First-principles data

Compound; Space group; Case; Functional; Volume [Å³ per atom]; experiment
C4H5BrClN3; P-1, #2; pressure: 1 GPa; r²SCAN+rVV10; 11; C4H5BrClN3 (P-1) at ambient pressure: volume 11.97 Å³/atom (158 K, diffraction)
Ta2Cd; I4/mmm, #139; -; r2SCAN; 19; -
Pb4Sn3S6Se; Cm; at 1 GPa; r2SCAN; 26; -
CsHfBr3; P6_3/mmc, #194; -; r2SCAN; 33; -
Si; C2/m; -; PBEsol; 22; Si (Fd-3m): volume 20.02 Å³/atom (diffraction)
AgInOS; P21/c; -; PBEsol; 19; -
LuTaO4; I4_1/amd, #141; -; r2SCAN; 14; LuTaO4 (P2/c): volume 11.92 Å³/atom (diffraction)
CsInI3; R-3, #148; (0001) in-plane biaxial strain of +1.5%; r2SCAN; 47; -
SnTe; Pnma; -; r²SCAN+rVV10; 32; SnTe (Fm-3m): volume 31.11 Å³/atom (diffraction)
Ti2Nb3Ru5; P4/mmm; -; PET-MAD-S 1.6 (machine-learned potential); 15; -
wollastonite-type CaGeO3; -; (001) in-plane biaxial strain of +1.6%; PET-OMAD-S (machine-learned potential); 15; unstrained CaGeO3 (P-1): volume 14.31 Å³/atom (diffraction)
Cd6TeS5; P31m, #157; -; r2SCAN; 27; -
GaBr2I; C2/m; at 4 GPa; r²SCAN+D3(BJ); 30; -
Ti3MoCo2Si3; Amm2, #38; (001) in-plane biaxial strain of +1%; r2SCAN; 14; -
Mg2C; Fm-3m; -2% uniaxial strain along [111]; SCAN+rVV10; 13; -
Pb5Hf3Ti2O15; R3m, #160; pressure: 10 GPa; SevenNet-0+D3(BJ) (machine-learned potential); 13; -
NaAg3HfTe4; P-43m, #215; +2.4% [001] uniaxial strain; PBEsol; 31; -
γ-MoNi3; -; (001) in-plane biaxial strain of +0.8%; EAM (force field); 12; unstrained MoNi3 (Pmmn): volume 11.90 Å³/atom (diffraction)
BeZnSnGeP4; Aem2, #39; -; HSE06; 20; -
YGaI; P-3m1; -; vdW-DF2; 32; -
hcp Fe; -; -; r²SCAN+rVV10; 10; Fe (Im-3m): volume 11.73 Å³/atom (diffraction)
Cu3AsS4; Pc, #7; -; LDA; 17; Cu3AsS4 (Pmn21): volume 18.46 Å³/atom (diffraction)
LaZnHfAs3; P21/m; +2.4% uniaxial strain along [001]; PBEsol; 22; -
In7PAs6; R3m, #160; -; r2SCAN; 28; -
In3Ga5As8; R3m; -; PBEsol; 25; -
Mg3ZnO4; Pmmm, #47; (100) in-plane biaxial strain of +1%; rSCAN; 9; -
Mg2AlSbN4; Pmn21; -1.5% uniaxial strain along [001]; r2SCAN; 12; -
Li2CdGeSe3Te; Cm, #8; -; r2SCAN; 26; -
KGaSiS4; C2, #5; -; r2SCAN; 26; -
FeCuSi; Cmcm, #63; pressure: 16 GPa; r2SCAN; 11; -
Fe2Pd3Pt2Ni; Amm2, #38; -4.5% [010] uniaxial strain; EAM (force field); 13; -
Nb3Ru2Mo4; P-3m1, #164; -; HSE06; 16; -